Computed values

formula & symmetry & system & theory & remark & result & lab value \\
\hline
Ge3Si & R3m & +3.6% shear strain between [0001] and [11-20] & DFT (LDA) & doubtful: the gap is so narrow that the bands may be crossed or inverted & computed E$_g$^dir 0.248 eV & - \\
cubic barium lead oxide & - & - & DFT (r2SCAN) & - & volumetric mass density 8.209 g/cm^3; average distance from each atom to its closest neighbor 2.327 Å; cell length a 4.298 Å; average distance from the Pb site to its 6 nearest neighbors 2.149 Å & density = 8.3 g/cm³ (perovskite), a = 4.273 Å (cubic perovskite) \\
MgCdF4 & Cmmm & -3% biaxial strain in the (010) plane & DFT (LDA) & - & computed band gap 4.30 eV & - \\
cubic Ba₂ScRuO₆ & Fm3̄m, cubic & - & DFT-PBEsol & - & E$_f$ -2.57 eV atom⁻¹ & - \\
KZnP (potassium zinc phosphide) & P6$_3$/mmc, hexagonal & (0001) in-plane biaxial strain of +1% & DFT-PBE & - & cell length a 4.135 Å; volumetric mass density 2.990 g/cm^3; average distance from each atom to its closest neighbor 2.754 Å; min. K–1NN distance 3.486 Å; longest K bond length in the first coordination shell 3.486 Å & unstrained KZnP (P63/mmc): a = 4.09, c = 10.14 Å (diffraction) \\
Sc$_2$InGaO$_6$ (scandium indium gallium oxide) & R3, rhombohedral & -1.5% strain applied along the [11$\bar{2}$0] axis & MACE-MPA-0 (machine-learned potential) & - & volume per atom 11.7 Å³ per atom & - \\
rhombohedral lanthanum gallium oxide & - & (0001) in-plane biaxial strain of -1.5% & DFT-PBEsol & - & volume per atom 11.5 Å³ per atom & unstrained LaGaO3 (R-3c): volume = 11.91 Å³/atom (diffraction) \\
Cs$_2$AuSbI$_6$ & P4/mmm, tetragonal & - & DFT-PBEsol & - & volume per atom 41.1 Å³ per atom & - \\
ilmenite NaBiO3 & R-3 & - & PBE+D3 & doubtful & directionally averaged hole effective mass (harmonic mean) 4.842 mₑ & - \\
2H-tungsten(IV) telluride & - & - & rev-vdW-DF2 & - & G$_H$ 33.31 GPa; E$_{Hill}$ 78.42 GPa; C$_{11}$ 134.2 GPa; C$_{12}$ 25.60 GPa; C$_{13}$ 11.75 GPa & WTe2 (Pmn21): Young's modulus = 149.1 GPa (monolayer) \\
PbZrO3 & Pm-3m & on the lattice of PbTiO3 & PBE+U & - & conduction-band effective mass 0.25 mₑ & - \\
SbTe & Fm-3m & started as R-3m & MS2 & doubtful: it includes the strain energy of another functional's geometry & E − E(P$\bar{3}$m1) 101.7 meV/atom & - \\
monoclinic SnPt₂ReS₈ & Cm, monoclinic & - & r²SCAN+rVV10 & - & net spin moment 0.22 μ_B/atom & - \\
Ru$_3$Fe$_2$AlO$_9$ (ruthenium iron aluminum oxide) & Cmmm, orthorhombic & - & DFT-PBEsol & not the ground state; doubtful & computed band gap 0.00 eV & - \\
Hf$_2$ZrTiO$_8$ (hafnium zirconium titanium oxide) & Cmm2, orthorhombic & -2% strain applied along the [100] axis & hybrid DFT (HSE06) & - & computed E$_g$^dir 4.182 eV & - \\
Ge$_2$ZrTiO$_6$ & I4mm, tetragonal & - & DFT-PBE & - & volume per atom 14.1 Å³ per atom & - \\
PbGeAs2 & R3m & - & PBE+D3(BJ) & - & volume per atom 30.0 Å³ per atom & - \\
strontium disilicide (SrSi$_2$) & P$\bar{3}$m1, trigonal & - & DFT-PBE & doubtful & average band velocity magnitude at E$_F$ 6.212 10⁵ m/s & - \\
Pb$_2$AlTaO$_6$ (lead aluminum tantalum oxide) & P4/mmm, tetragonal & - & DFT-PBEsol & - & directionally averaged hole effective mass (harmonic mean) 0.489 mₑ & - \\
NaGaSeTe & R3m, rhombohedral & - & DFT (LDA) & - & volume per atom 26.8 Å³ per atom & - \\
indium(II) telluride-II & - & - & PBE+D3(BJ) & - & electronic DOS in a window of about ±0.2 eV centered on the Fermi energy 0.463 states/eV per atom; average band velocity magnitude at E$_F$ 9.960 10⁵ m/s & - \\
WSeTe & - & 2D slab, +2.25% uniaxial strain along the shortest lattice vector & DFT-PBEsol & without LO-TO splitting & maximum zone-center phonon frequency (no LO-TO splitting) 280 cm-1 & - \\
CdZn$_5$S$_6$ (cadmium zinc sulfide) & P3m1, trigonal & - & DFT-PBE & - & cell length a 3.894 Å; cell parameter along the c axis 19.23 Å; volumetric mass density 4.153 g/cm^3; average distance from each atom to its closest neighbor 2.368 Å & - \\
BaSnTi$_2$O$_7$ (barium tin titanium oxide) & Imma, orthorhombic & - & DFT (LDA) & - & conduction-band effective mass 0.43 mₑ & - \\
Fe2CoNi & P4/mmm & - & DFT-PBEsol & - & E$_f$ 0.01 eV atom⁻¹ & - \\
MnFeNi6 & Cmmm & -1.5% biaxial strain in the (001) plane & DFT-PBEsol & - & cell length a 6.894 Å; b 13.79 Å; cell parameter along the c axis 3.560 Å; volumetric mass density 9.085 g/cm^3; average distance from each atom to its closest neighbor 2.427 Å; min. Mn–1NN distance 2.446 Å & - \\
YInGa$_4$N$_6$ (yttrium indium gallium nitride) & Cm, monoclinic & (010) in-plane biaxial strain of +1.2% & DFT-PBE & - & volume per atom 13.5 Å³ per atom & - \\
ordered W$_{0.5}$Mo$_{0.5}$O$_3$ & P4mm, tetragonal & - & HSEsol & - & computed E$_g$^dir 1.137 eV & - \\
CoNiB$_2$ (cobalt nickel boride) & P4/mmm, tetragonal & - & MACE-MPA-0 (machine-learned potential) & - & E$_f$ -0.10 eV atom⁻¹ & - \\
PbSi$_3$Ge$_4$ & P3m1, trigonal & - & SevenNet-0 (machine-learned potential) & doubtful: it relaxed to a cell whose proportions differ from the given one's by over 8%; without LO-TO splitting & maximum zone-center phonon frequency (no LO-TO splitting) 437 cm-1 & - \\
Pd$_2$CoF$_6$ (palladium cobalt fluoride) & P4$_2$/mnm, tetragonal & - & PBE+U & - & E$_f$ -1.72 eV atom⁻¹ & - \\
Ba2YNbO6 & Fm-3m & +1.5% biaxial strain in the (001) plane, other dimensions held & DFT-PBE & - & E(ε) − E(0) 6.547 meV/atom; direction-averaged in-plane stress σ$_{ip}$ (positive for tension) 4.589 GPa & - \\